Simulation summary

With SOGGA, we obtain for Nb5Si3 [I4/mcm] (-1.2% biaxial strain in the (110) plane) a computed band gap of 0.00 eV. Measurements on unstrained Nb5Si3 (I4/mcm) find a band gap of 0 eV (metallic, no gap).
With r2SCAN+rVV10, we obtain for AsSb [P2_1/m, monoclinic] a computed band gap of 0.00 eV. Measurements on AsSb (R3m) find a band gap of 0 eV (metallic, no gap).
Calculations on BaMg2Si2O7 [C2/c, monoclinic] with DSH yield a computed band gap of 8.71 eV.
Calculations on rhombohedral KNbO3 [R3m] with DFT-r2SCAN yield a computed band gap of 2.74 eV.
With DFT-HSE06, we obtain for Nb10Pb7 [P-31m] a computed band gap of 0.00 eV.
With DFT (LDA), we obtain for ordered Zr0.5Ti0.5SnSe [P4mm, tetragonal] a computed band gap of 0.00 eV.
Calculations on WS2 [P-6m2] with vdW-DF-cx yield a computed band gap of 1.20 eV. As measured, WS2 (P-6m2) has an optical gap of 1.97 eV (film, 1 layer, optical absorption edge).
With RS-DDH, we obtain for CdAt2 [P6_3mc, hexagonal] a computed band gap of 2.20 eV.
With DFT-HSE06, we obtain for RbSeO4 [P-1] a computed band gap of 5.44 eV.
Calculations on CaNbO3 [Pm-3m] (on the lattice of CaVO3) with r2SCAN+rVV10 yield a computed band gap of 0.00 eV.
Calculations on ordered CdTe0.5S0.25Se0.25 [Cm, monoclinic] with evGW0@r2SCAN yield a computed band gap of 1.44 eV.
Calculations on CuAgC4N6 [Amm2] (+1% biaxial strain in the (001) plane) with DFT-r2SCAN yield a computed band gap of 2.61 eV.
Calculations on In2BN3 [P3m1, trigonal] with r2SCAN0 yield a computed band gap of 2.13 eV.
Calculations on V4N3 [R-3m] (on the lattice of Ti4N3) with r2SCAN-L yield a computed band gap of 0.00 eV.
With DFT-HSE06, we obtain for DyHO2 [P2_1/m, monoclinic] (in the unit cell of SmHO2) a computed band gap of 5.10 eV.
Calculations on Co2Cu3Pt3 [Pm, monoclinic] with rVV10 yield a computed band gap of 0.00 eV.
Calculations on ordered TiIn0.5Al0.5 [P4/mmm, tetragonal] (biaxially strained by +1.6% in the (100) plane, cell otherwise fixed) with DFT-r2SCAN yield a computed band gap of 0.00 eV.
With DFT-HSE06, we obtain for Ni4Cu5Sn3 [P3m1, trigonal] ((11-20) in-plane biaxial strain of +0.5%) a computed band gap of 0.00 eV.
Calculations on IrNi5CuAg [Immm, orthorhombic] with SOGGA yield a computed band gap of 0.00 eV.
Calculations on β-Mn2V2O7 [C2/m] (-0.8% biaxial strain in the (001) plane) with MN15 yield a computed band gap of 4.48 eV. Experiment gives unstrained Mn2V2O7 (beta, monoclinic thortveitite-like, C2/m) a band gap of 1.75 eV (powder, UV-vis diffuse reflectance).
With TASK, we obtain for ordered Cd0.6Zn0.4Se0.6Te0.4 [Cm, monoclinic] (-2.25% [100] uniaxial strain, lateral dimensions fixed) a computed band gap of 1.84 eV.
With HSEsol, we obtain for Ba3Sr3Ir3Al2Ga [Cm, monoclinic] (+1.6% [010] uniaxial strain, lateral dimensions fixed) a computed band gap of 0.00 eV.
With revTPSS, we obtain for HfSi3C4 [Amm2] a computed band gap of 0.89 eV.
With r2SCAN-L, we obtain for MnCN2 [P63/mmc] (remark: not the ground state) a computed band gap of 0.39 eV. When MnCN2 (R-3m) is measured, the band gap is 3.4 eV (powder, 295 K, N K-edge X-ray emission and absorption).
Calculations on Sn3HfSSe7 [Cm, monoclinic] with HISS yield a computed band gap of 0.73 eV.
With DFT-r2SCAN, we obtain for MgPd2 [Pnma] a computed band gap of 0.00 eV.
Calculations on sodium aluminum tungstate (NaAlW2O8) [P-3m1, trigonal] with DFT (LDA) yield a computed band gap of 4.54 eV.
Calculations on HgZnSeTe [P1] (P1 order with 58% unlike pairs) with DFT-HSE06 yield a computed band gap of 0.88 eV.
With DFT-PBEsol, we obtain for Ta3W2Mo3 [Imm2] (-0.5% biaxial strain in the (010) plane) a computed band gap of 0.00 eV.
Calculations on moissanite-6H (silicon carbide) with DFT-HSE06 yield a computed band gap of 2.94 eV. In the lab, SiC (P63mc) shows a band gap of 3.0 eV (6H, UV-Vis-NIR transmission).
Calculations on LaCo12 [I4/mmm, tetragonal] with DFT-HSE06 yield a computed band gap of 0.00 eV.
With MS2, we obtain for L12 AuCu3 [Pm-3m] a computed band gap of 0.00 eV. Measurements on AuCu3 (Pm-3m) find a band gap of 0 eV (a metal, no gap).